Simulation summary

Ni3S2 (space group R32), +1.2% biaxial strain in the (11-20) plane; DFT (PBE); mean atomic volume: 13.7 A^3/atom; vs experiment: unstrained Ni3S2 (R32): volume = 13.60 Å³/atom (diffraction)
B2 NiAl (space group Pm-3m, No. 221), uniaxial [001] strain of -0.8%; WC; electronic density of states near the Fermi level (within about 0.2 eV): 0.421 states/eV per atom; ⟨vF⟩: 7.317 10⁵ m/s
TiCd2 (space group P63/mmc, No. 194); optB88-vdW; magnetic moment per atom: 0.49 μB per atom
GaVCGe (space group P3m1, No. 156), under 1.5 GPa pressure; DFT (PBEsol) (remark: doubtful); magnetic moment per atom: 0.18 μB per atom
Cs2TlBiBr6 (space group Fm-3m, No. 225); DFT (PBE); mean atomic volume: 44.2 A^3/atom
rock salt GaN (space group Fm-3m, No. 225); DFT-LDA; mean atomic volume: 9.1 A^3/atom; vs experiment: GaN (P63mc): volume = 11.52 Å³/atom (diffraction)
ordered Ge1.5Si0.5C (space group P3m1, No. 156); GFN1-xTB (tight binding); electronic density of states near the Fermi level (within about 0.2 eV): 0.531 states/eV per atom
In3GaS6 (space group R3), +1.5% uniaxial strain along [11-20]; DFT (PBE); mean atomic volume: 21.9 A^3/atom
orthorhombic MgGeN2 (space group Pna21); DFT (PBE); static dielectric constant κ: 9.4
BC2O (space group P2221); PW91; DOS at EF: 0.322 states/eV per atom
ordered MgS0.5Se0.5 (space group P3m1, No. 156), under 6 GPa pressure; DFT (PBE); cell length a: 4.029 angstrom; unit cell dimension c: 6.419 angstrom; crystal density: 2.937 g/cm3; mean NN distance: 2.420 angstrom; minimum distance from Se to its nearest neighbors: 2.482 angstrom; largest Se–ligand distance in the first coordination shell: 2.519 angstrom
K2CuNbO4 (space group P-6m2, No. 187); DFT (PBEsol); electronic density of states near the Fermi level (within about 0.2 eV): 0.187 states/eV per atom
SrB6 (space group Pm-3m, No. 221), uniaxial [110] strain of -1.6%; DFT (PBEsol) (remark: without LO-TO splitting); top zone-centre optical mode: 1239 cm⁻¹
YPdTlO4 (space group I4mm); DFT (PBE); formation enthalpy: -1.47 eV per atom
ordered Sn0.5Ge0.5Te (space group R-3m, No. 166); PET-OMAD-S (machine-learned potential); mean atomic volume: 28.2 A^3/atom
Y2PCl3 (space group P4/mmm, No. 123), uniaxial [110] strain of +1%; PET-MAD-S 1.6 (machine-learned potential); mean atomic volume: 27.3 A^3/atom
Hf3ZrO8 (space group P-4m2), +2% biaxial strain in the (100) plane, other dimensions held; r2SCAN meta-GGA; mean NN distance: 2.057 angstrom; minimum distance from O to its nearest neighbors: 2.048 angstrom; largest O–ligand distance in the first coordination shell: 2.080 angstrom
RbAgCl2 (space group P-3m1, No. 164); DFT (PBEsol); mean atomic volume: 26.2 A^3/atom
ordered Ga0.5Al0.5N (space group R3m, No. 160), (0001) plane strained biaxially by +3%, remaining dimensions unchanged; DFT-LDA (remark: without LO-TO splitting); top zone-centre optical mode: 688 cm⁻¹
PbSi (space group P3m1, No. 156); MACE-MPA-0 (machine-learned potential); mean atomic volume: 27.1 A^3/atom
zinc blende SiC, uniaxial [110] strain of +1%; PW91; mean atomic volume: 10.6 A^3/atom; vs experiment: unstrained SiC (F-43m): volume = 10.35 Å³/atom (diffraction)
MgZn2S2Se (space group Imm2, No. 44); PET-MAD-S 1.6 (machine-learned potential); isotropic shear modulus μ (Hill approximation): 27.43 GPa; Hill-averaged Young's modulus: 72.03 GPa; Poisson's ratio νH in the Hill approximation: 0.313; vL (polycrystal): 5.135 km s⁻¹; vt (polycrystal): 2.680 km s⁻¹; ΘD (elastic): 320.5 K
NaLiS2 (space group P3m1), +0.75% biaxial strain in the (0001) plane; DFT (PBEsol); strain along the (0001) plane normal: -0.257 %
zinc-blende CdS (space group F-43m); PET-OMat-S (machine-learned potential) (remark: without LO-TO splitting); top zone-centre optical mode: 217 cm⁻¹; vs experiment: CdS (F-43m): highest zone-centre phonon = 246 cm⁻¹ (film, 4.1 nm, 100 K, in situ resonant Raman)